Calculations on ordered PbS<sub>0.2</sub>Se<sub>0.4</sub>Te<sub>0.4</sub> [R-3m] (R-3m-ordered, unlike-pair fraction 43%) with r2SCAN meta-GGA yield a density of 7.955 g/cm³, a mean distance to the nearest neighbour of 3.105 Å, a lattice constant a of 4.442 Å and a lattice constant c of 108.6 Å. Calculations on K<sub>2</sub>Se<sub>2</sub>Zn [Ibam] with r2SCAN meta-GGA yield a density of 3.405 g/cm³, a mean distance to the nearest neighbour of 2.828 Å, a lattice constant a of 6.915 Å, a lattice constant b of 13.19 Å, a lattice constant c of 6.450 Å and a mean distance from the Zn site to its 4 nearest neighbours of 2.496 Å. As measured, K2Se2Zn (Ibam) has a = 6.928 Å (powder XRD, on the paper's own axes). With DFT (PBEsol), we obtain for Br<sub>6</sub>Na<sub>2</sub>U [Fm-3m] a density of 4.240 g/cm³, a mean distance to the nearest neighbour of 2.960 Å, a lattice constant a of 10.62 Å and a mean distance from the Na site to its 12 nearest neighbours of 3.754 Å. Calculations on Cd<sub>3</sub>Hg<sub>2</sub>O<sub>6</sub>Zn [C2/m] (C2/m-ordered, unlike-pair fraction 33%) with r2SCAN meta-GGA yield a density of 8.769 g/cm³, a mean distance to the nearest neighbour of 2.072 Å, a lattice constant a of 5.727 Å, a lattice constant b of 10.46 Å, a lattice constant c of 11.44 Å and a β of the conventional cell of 96.15 °. Calculations on AlNb<sub>2</sub>Ta [P4/mmm] with r2SCAN meta-GGA yield a density of 9.394 g/cm³, a mean distance to the nearest neighbour of 2.825 Å, a lattice constant a of 3.395 Å, a lattice constant c of 6.037 Å and a mean distance from the Nb site to its 14 nearest neighbours of 3.022 Å. Calculations on Cd<sub>7</sub>Pt<sub>3</sub> [Im-3m] with r2SCAN meta-GGA yield a density of 10.71 g/cm³, a mean distance to the nearest neighbour of 2.777 Å, a lattice constant a of 9.475 Å and a mean distance from the Pt site to its 9 nearest neighbours of 2.789 Å. Calculations on AgCu<sub>3</sub>Sn<sub>4</sub>Zr<sub>2</sub> [C222] with r2SCAN meta-GGA yield a density of 8.077 g/cm³, a mean distance to the nearest neighbour of 2.700 Å, a lattice constant a of 5.614 Å, a lattice constant b of 12.48 Å, a lattice constant c of 5.608 Å and a mean distance from the Sn site to its 5 nearest neighbours of 2.664 Å. With r2SCAN meta-GGA, we obtain for NTi [Pm-3m] a density of 4.422 g/cm³, a mean distance to the nearest neighbour of 2.058 Å, a lattice constant a of 4.115 Å and a shortest distance from Ti to another atom of 2.058 Å. Measurements on NTi (cubic (fcc), Fm-3m) find a density of 5.4 g/cm³. Calculations on C<sub>14</sub>H<sub>8</sub>AuSb<sub>6</sub>O<sub>2</sub> [P-1] (external pressure of 3 GPa) with rVV10 yield a density of 4.571 g/cm³, a mean distance to the nearest neighbour of 1.442 Å and a mean distance from the Sb site to its first shell of neighbours of 2.126 Å. Calculations on GaNiPt<sub>4</sub> [Cmmm] (AFM, alternating (010) planes) with DFT (PBEsol) yield a density of 17.96 g/cm³ and a mean distance to the nearest neighbour of 2.615 Å. Calculations on S<sub>2</sub>Se<sub>8</sub>Sn<sub>3</sub>Ti<sub>2</sub> [P3m1] with r2SCAN+D3(BJ) yield a density of 5.287 g/cm³, a mean distance to the nearest neighbour of 2.613 Å, a lattice constant a of 3.698 Å, a lattice constant c of 30.44 Å and a mean distance from the Ti site to its 6 nearest neighbours of 2.560 Å. Calculations on Ni<sub>5</sub>Pd [P-62m] with DFT (PBEsol) yield a density of 9.884 g/cm³, a mean distance to the nearest neighbour of 2.480 Å, a lattice constant a of 4.355 Å, a lattice constant c of 4.091 Å and a mean distance from the Pd site to its 12 nearest neighbours of 2.530 Å. Calculations on Ba<sub>2</sub>O<sub>6</sub>SnTi [Fm-3m] (uniaxially strained by -3% along [110]) with HSE06 hybrid DFT yield a density of 6.819 g/cm³, a mean distance to the nearest neighbour of 2.135 Å, a shortest distance from Sn to its first shell of neighbours of 2.051 Å, a longest distance from Sn to its first shell of neighbours of 2.091 Å and a mean transverse strain of 0.787 %. Calculations on Er<sub>2</sub>In<sub>2</sub>La<sub>2</sub>O [I4/mmm] with DFT (PBEsol) yield a density of 7.781 g/cm³, a mean distance to the nearest neighbour of 2.707 Å, a lattice constant a of 4.713 Å, a lattice constant c of 16.49 Å and a mean distance from the Er site to its 2 nearest neighbours of 2.356 Å. With r2SCAN+D3(BJ), we obtain for Hf2SnTe6 [C2/m] a density of 7.090 g/cm³, a mean distance to the nearest neighbour of 2.886 Å, a lattice constant a of 18.34 Å, a lattice constant b of 3.962 Å, a lattice constant c of 8.280 Å and a β of the conventional cell of 104.9 °. Calculations on BiS<sub>2</sub> [C2/m] with HSE06+D3 yield a density of 6.268 g/cm³, a mean distance to the nearest neighbour of 2.408 Å, a lattice constant a of 15.76 Å, a lattice constant b of 4.015 Å, a lattice constant c of 11.51 Å and a β of the conventional cell of 127.4 °. Calculations on Al<sub>2</sub>Ba<sub>3</sub>GeSi [C2/m] with r2SCAN meta-GGA yield a density of 4.227 g/cm³, a mean distance to the nearest neighbour of 2.974 Å, a lattice constant a of 6.725 Å, a lattice constant b of 19.99 Å, a lattice constant c of 6.725 Å and a β of the conventional cell of 99.98 °. With r2SCAN+rVV10, we obtain for S<sub>4</sub>SnTi [P2/m] a density of 3.810 g/cm³, a mean distance to the nearest neighbour of 2.472 Å, a lattice constant a of 5.823 Å, a lattice constant b of 3.536 Å, a lattice constant c of 6.242 Å and a β of the conventional cell of 91.04 °. With r2SCAN meta-GGA, we obtain for Ba2PbBi2 [Ibam] a density of 6.862 g/cm³, a mean distance to the nearest neighbour of 3.354 Å, a lattice constant a of 7.747 Å, a lattice constant b of 14.90 Å, a lattice constant c of 7.548 Å and a mean distance from the Pb site to its 4 nearest neighbours of 3.220 Å. Calculations on GeIn<sub>2</sub>SnSr<sub>3</sub> [Imm2] with r2SCAN meta-GGA yield a density of 4.996 g/cm³, a mean distance to the nearest neighbour of 3.058 Å, a lattice constant a of 4.501 Å, a lattice constant b of 4.957 Å, a lattice constant c of 20.37 Å and a mean distance from the In site to its 3 nearest neighbours of 2.776 Å. With DFT (PBEsol), we obtain for O<sub>3</sub>PbSn [R3c] (remark: doubtful) a density of 9.155 g/cm³, a mean distance to the nearest neighbour of 2.148 Å, a lattice constant a of 5.775 Å, a lattice constant c of 14.09 Å and a mean distance from the Sn site to its 6 nearest neighbours of 2.071 Å. When O3PbSn (phase not stated) is measured, the density is 8.1 g/cm³. With r2SCAN meta-GGA, we obtain for Al<sub>4</sub>CoTa<sub>2</sub> [Cm] a density of 8.214 g/cm³, a mean distance to the nearest neighbour of 2.605 Å, a lattice constant a of 10.58 Å, a lattice constant b of 2.952 Å, a lattice constant c of 6.999 Å and a β of the conventional cell of 102.0 °. With r2SCAN+D3(BJ), we obtain for CTe<sub>2</sub> [Ibam] (external pressure of 6 GPa) a density of 6.925 g/cm³, a mean distance to the nearest neighbour of 2.168 Å and a mean distance from the Te site to its first shell of neighbours of 2.168 Å. Calculations on Cd<sub>4</sub>PbTe<sub>5</sub> [I4/mmm] with r2SCAN meta-GGA yield a density of 7.289 g/cm³, a mean distance to the nearest neighbour of 3.022 Å, a lattice constant a of 4.388 Å, a lattice constant c of 30.64 Å and a mean distance from the Te site to its 6 nearest neighbours of 3.090 Å.